Simulation summary

compound & space group & case & expt. & theory & remark & result \\
\hline
gold (Au) & - & +1.5% strain along [111], no Poisson relaxation & unstrained Au (Fm-3m): plasma energy 9.1 eV (Drude model parameter), plasma energy 9.06 eV (Drude fit to measured dielectric function), plasma energy 9.03 eV (Drude fit by eye to infrared optical constants) & r2SCAN & - & electronic DOS in a window of about ±0.2 eV centered on the Fermi energy 0.273 states/eV per atom; average Fermi velocity 14.20 10⁵ m/s; intraband plasma frequency ω$_p$ (isotropic average) 9.114 eV; Drude ħω_p (ab-plane component) 9.135 eV; ħω_p,c 9.073 eV; orientation-averaged ρλ product 8.535 10⁻¹⁶ Ω m² \\
As$_2$SSe$_2$ & R$\bar{3}$m & (0001) plane strained biaxially by -1.5% & - & rev-vdW-DF2 & - & ΔE vs. the undeformed cell 4.135 meV/atom; mean in-plane stress (negative in compression) -1.975 GPa \\
In$_4$AlAs$_4$Sb & R3m & - & - & r²SCAN+rVV10+SOC & - & volume 28.2 Å^3/atom \\
RbKHgTe & I$\bar{4}$m2 & - & - & r2SCAN & - & static k value 12.2 \\
RuPdZn$_2$ & Fm$\bar{3}$m & - & - & HISS & - & lowest zone-center optical phonon frequency (negative if imaginary) 186.0 cm-1 \\
CsAuF6 & R-3m & - & - & CAM-B3LYP & - & calculated bandgap energy 8.09 eV \\
ordered Cs$_{0.5}$Rb$_{0.5}$H & R3m & - & - & r2SCAN & - & m$_e$* 0.47 m_e \\
La$_2$AsSe & Pmmn & - & - & PBEsol & - & lattice constant a 4.295 Å; lattice parameter b 6.056 Å; cell length c 8.588 Å; calculated density 6.418 g/cm3; average nearest-neighbor distance 3.004 Å \\
Ti$_2$GeN & P6$_3$/mmc & - & - & rev-vdW-DF2 & - & calculated bandgap energy 0.00 eV \\
NaCl-type hafnium(IV) carbide & - & - & formation enthalpy -208 kJ/mol (298 K) & PBEsol & - & E$_{form}$ -1.01 eV per atom \\
Ti2InN & R3m & - & - & r2SCAN & - & (ρλ)_ab 14.76 10⁻¹⁶ Ω m²; product of resistivity and electron mean free path along the c direction 19.59 10⁻¹⁶ Ω m²; ΔE relative to P63/mmc 25.05 meV/atom \\
CrMo2Os6Si3 & Immm & on the lattice of CrMo2Fe6Si3 & - & PBEsol+DMFT & - & maximum PM-phase persistent d-shell moment 1.300 μ_B; maximum instantaneous local moment of a d shell 2.222 μ_B; quasiparticle mass renormalisation 2.013 \\
ordered Mg$_{0.5}$Zn$_{0.5}$Se & Pmn2$_1$ & - & - & r2SCAN & without LO-TO splitting & highest Γ-point phonon frequency 315 cm-1 \\
Cs2SnBr3ClI2 & Fmm2 & - & - & LDA & - & volume 34.7 Å^3/atom \\
Ti$_5$Ir & Cmmm & - & - & r2SCAN & - & lowest zone-center optical phonon frequency (negative if imaginary) 98.67 cm-1 \\
CaAlSb & I4/mmm & - & - & MS-PBEl & - & electronic DOS in a window of about ±0.2 eV centered on the Fermi energy 0.447 states/eV per atom \\
PtSe & R3m & (0001) plane strained biaxially by +3% & - & r2SCAN & - & lattice constant a 10.90 Å; cell length c 3.464 Å; calculated density 11.49 g/cm3; average nearest-neighbor distance 2.547 Å; distance from selenium to the closest atom in its first coordination shell 2.547 Å; longest Se–neighbour distance in the first coordination sphere 2.661 Å \\
K$_3$BiF$_6$ & R3 & - & - & SCAN+rVV10 & - & m$_e$* 1.64 m_e \\
HgAl$_2$SnBr$_4$ & C2/m & - & - & PET-MAD-S 1.6 (machine-learned potential) & - & E$_{form}$ -0.52 eV per atom \\
Co$_2$FePb & Fm$\bar{3}$m & - & - & SevenNet-0 (machine-learned potential) & without LO-TO splitting & highest Γ-point phonon frequency 155 cm-1 \\
Zr$_3$SiC & Pm$\bar{3}$m & - & - & WC & - & electronic DOS in a window of about ±0.2 eV centered on the Fermi energy 0.766 states/eV per atom \\
Ga$_4$AlBN$_6$ & R3 & at p = 8 GPa & - & PET-OMAD-S (machine-learned potential) & - & lowest zone-center optical phonon frequency (negative if imaginary) 156.2 cm-1 \\
SnSi$_6$C & Pm & (100) plane strained biaxially by -2.25% & - & r²SCAN+rVV10 & - & ΔE vs. the undeformed cell 14.54 meV/atom; mean in-plane stress (negative in compression) -5.837 GPa \\
RhNiCu2 & Fm-3m & - & - & PBEsol & - & lowest zone-center optical phonon frequency (negative if imaginary) 169.7 cm-1 \\
KNaTiF$_6$ & P312 & (10$\bar{1}$0) plane strained biaxially by +3%, remaining dimensions unchanged & - & r2SCAN & - & lowest zone-center optical phonon frequency (negative if imaginary) 67.20 cm-1; direction-averaged optical dielectric constant 1.913; direction-averaged n(0) 1.383 \\
hexagonal niobium diboride & - & (10$\bar{1}$0) plane strained biaxially by +1.6% & - & r2SCAN & - & electronic DOS in a window of about ±0.2 eV centered on the Fermi energy 0.345 states/eV per atom; average Fermi velocity 8.286 10⁵ m/s; ΔE vs. the undeformed cell 9.165 meV/atom; mean in-plane stress (negative in compression) 9.704 GPa \\
IrRh$_2$Al$_3$ & P4/mmm & - & - & MS-PBEl & - & electronic DOS in a window of about ±0.2 eV centered on the Fermi energy 0.253 states/eV per atom \\
Bi$_2$LuO$_4$F & C2/m & - & - & PBEsol & - & volume 14.2 Å^3/atom \\
W2GaP & P4mm & - & - & r2SCAN & - & E$_{form}$ -0.06 eV per atom \\
K$_2$PtSe$_2$ & Immm & - & - & r²SCAN+SOC & - & volume 27.1 Å^3/atom \\
Ta$_2$VFe$_3$ & R$\bar{3}$m & - & - & r2SCAN & doubtful & volume 13.8 Å^3/atom \\
CdZnSSe & P3m1 & - & - & MACE-MPA-0 (machine-learned potential) & - & volume 25.0 Å^3/atom \\